DFT results

TaNbO5 [P21/m] was studied in PET-OMAD-S (machine-learned potential), where its atomic volume equals 13.8 Å^3/atom.
A N_O center (next to 1 Hf and 1 Zr) in ordered Hf0.25Zr0.75O2 [I-42m, #121] (on 1 of 16 sublattice sites) was studied in DFT (r2SCAN) (remark: doubtful), where its total spin magnetic moment of the cell equals 1 μ_B.
4H-metallic silver [P63/mmc, #194] was studied in DFT (PBEsol), where its unit-cell parameter a equals 2.873 Å, its c equals 9.341 Å, its D_calc equals 10.73 g/cc, its mean NN distance equals 2.865 Å and its separation of the closest pair of atoms equals 2.865 Å. In experiments on Ag (P63/mmc), a = 2.886, c = 10 Å (diffraction). In experiments on Ag (Fm-3m), the density is 10.5 g/cm³ (pure).
A (111) thin film of Ni3Fe (roughly 8 angstroms thick) was studied in DFT (PBE), where its net spin moment equals 1.21 μ_B/atom.